With r2SCAN+rVV10 with independent particles and HSE06's gap, we obtain for In$_{2}$BaO$_{4}$ in P2$_{1}$/c a spread of the absorption onset energy E$_{onset}$ between polarisations of 0.22 eV, a high-frequency dielectric constant ε$_{∞}$ in the independent-particle approximation of 4.05, a photovoltaic efficiency limit for an absorber thickness of 500 nm of 2.7 % and an α at λ = 589 nm of 0.00 per μm. Calculations on OsFeCa$_{2}$O$_{6}$ in R32 with r2SCAN+U with independent particles and r2SCAN+U's gap yield a spread of the absorption onset energy E$_{onset}$ between polarisations of 0.01 eV, a high-frequency dielectric constant ε$_{∞}$ in the independent-particle approximation of 7.32, an α at λ = 589 nm of 27.22 per μm and a photovoltaic efficiency limit for an absorber thickness of 50 nm of 21.9 %. With r2SCAN+U with independent particles and r2SCAN+U's gap, we obtain for VTaLaSrO$_{6}$ in Pc a spread of the absorption onset energy E$_{onset}$ between polarisations of 0.06 eV, a high-frequency dielectric constant ε$_{∞}$ in the independent-particle approximation of 5.78, an α at λ = 589 nm of 33.88 per μm and a photovoltaic efficiency limit for an absorber thickness of 30 nm of 11.8 %. With r2SCAN with independent particles and HSE06's gap, we obtain for BaGeO$_{2}$ in Cmcm (gap: HSE06, wavelength: 589, thickness: 500) a spread of the absorption onset energy E$_{onset}$ between polarisations of 2.85 eV, a photovoltaic efficiency limit for an absorber thickness of 500 nm of 32.6 % and a high-frequency dielectric constant ε$_{∞}$ in the independent-particle approximation of 5.84. Calculations on YMoO3 in Pnma (gap: HSE06, wavelength: 633, thickness: 200) with r2SCAN+U with independent particles and HSE06's gap yield a spread of the absorption onset energy E$_{onset}$ between polarisations of 0.07 eV, an α at λ = 633 nm of 0.00 per μm, a photovoltaic efficiency limit for an absorber thickness of 200 nm of 2.8 %, a high-frequency dielectric constant ε$_{∞}$ in the independent-particle approximation of 5.12 and an Abbe's number of 16.4. As measured, GaSe (P-6m2) has an electronic permittivity of 7.45 (in the basal plane, infrared channel spectra). With r2SCAN with independent particles and HSE06's gap, we obtain for epsilon-gallium selenide a spread of the absorption onset energy E$_{onset}$ between polarisations of 1.43 eV, a high-frequency dielectric constant ε$_{∞}$ in the independent-particle approximation of 7.39, a photovoltaic efficiency limit for an absorber thickness of 500 nm of 18.4 % and an α at λ = 589 nm of 1.14 per μm. With r2SCAN+rVV10 with independent particles and HSE06's gap, we obtain for CdGeTe$_{2}$ in Pnma a spread of the absorption onset energy E$_{onset}$ between polarisations of 0.06 eV, a high-frequency dielectric constant ε$_{∞}$ in the independent-particle approximation of 11.13, a photovoltaic efficiency limit for an absorber thickness of 500 nm of 20.7 % and an α at λ = 589 nm of 3.86 per μm. With r2SCAN+rVV10 with independent particles and HSE06's gap, we obtain for ZrScLi$_{2}$Sb$_{8}$O$_{15}$N in C2 (gap: HSE06, wavelength: 589, thickness: 500) a spread of the absorption onset energy E$_{onset}$ between polarisations of 0.40 eV, an α at λ = 589 nm of 0.00 per μm, a photovoltaic efficiency limit for an absorber thickness of 500 nm of 2.1 %, a high-frequency dielectric constant ε$_{∞}$ in the independent-particle approximation of 4.55 and an Abbe's number of 17.4.